Computed values

According to HSE06 hybrid DFT, K3SbO (Cm) has a theoretical E<sub>g</sub>^dir of 1.67 eV and a theoretical band gap with SOC of 1.54 eV. At the r2SCAN meta-GGA level, GaSi<sub>18</sub>As<sub>6</sub> (P-31m) shows an incompressibility of 45 GPa. At the the study of a defect (r2SCAN+rVV10, along one configuration coordinate) level, substitutional Pb on the Bi site (Pb<sub>Bi</sub>) in ZnCdMgBi<sub>2</sub>Br<sub>12</sub> (P312) shows an acceptor-related photoluminescence bandwidth (room temperature) of 0.41 eV and a defect Huang-Rhys factor S of 30.9. At the r2SCAN+rVV10 level, the (0001) facet of copper nickel zirconium telluride (CuNiZrTe<sub>2</sub>) (P3m1) shows a γ<sub>surf</sub> of 0.21 J m-2. As measured, BaZrN2 (P4/nmm) has a band gap of 1.97 eV (polycrystal, optical absorption edge). According to HSEsol, barium zirconium nitride (BaZrN<sub>2</sub>) (P4/nmm) has a theoretical energy band gap of 1.99 eV. According to r2SCAN meta-GGA, the (100) facet of Ca<sub>3</sub>B<sub>2</sub>N<sub>4</sub> (I2<sub>1</sub>3) has a γ<sub>surf</sub> of 1.12 J m-2. At the r2SCAN+rVV10 level, RbAuO<sub>4</sub>H<sub>4</sub> (I222) shows a D<sub>calc</sub> of 5.13 g cm⁻³, a formation energy with respect to competing phases of -15 meV atom⁻¹ and an E<sub>coh</sub> per atom of 3.57 eV/atom. According to r2SCAN+rVV10, Mo8TcS15 (P3m1) has a G-modulus of 34 GPa and an E of 87 GPa. At the r2SCAN meta-GGA level, erbium copper oxide (ErCuO<sub>2</sub>) (P6<sub>3</sub>/mmc) shows a D<sub>calc</sub> of 7.38 g cm⁻³ and a formation energy with respect to competing phases of 25 meV atom⁻¹. At the r2SCAN meta-GGA level, intermetallic VFeBi (F-43m) shows a largest site-resolved magnetic moment of 2.58 μB, a saturation magnetisation μ_0M_s of 0.01 T and a magnitude of the spin polarisation P at the Fermi energy of 88 %. At the r2SCAN meta-GGA level, MoCrAl3Si (P2/c) shows a volume per atom of 14.4 Å³/atom. Measurements on ZnTiO3 (R-3) find a band gap of 3.1 eV and a density of 5.12 g/cm³ (298 K). At the HSE06 hybrid DFT level, LiNbO3-type zinc metatitanate shows a theoretical E<sub>g</sub>^dir of 4.70 eV, a D<sub>calc</sub> of 5.23 g cm⁻³ and a formation energy with respect to competing phases of 53 meV atom⁻¹. According to r2SCAN meta-GGA, WPt2 (Cmcm) has an E<sub>form</sub> of -0.34 eV/atom. At the r2SCAN meta-GGA level, the (121) facet of inverse spinel copper(II) gallate (Imma) shows a γ<sub>surf</sub> of 1.37 J m-2. At the r2SCAN+rVV10 level, GeSi<sub>8</sub> (P2<sub>1</sub>) shows an incompressibility of 92 GPa. According to r2SCAN meta-GGA, cobalt beryllium silicide (Co<sub>3</sub>Be<sub>2</sub>Si) (P-3m1) has an E<sub>form</sub> of -0.43 eV/atom.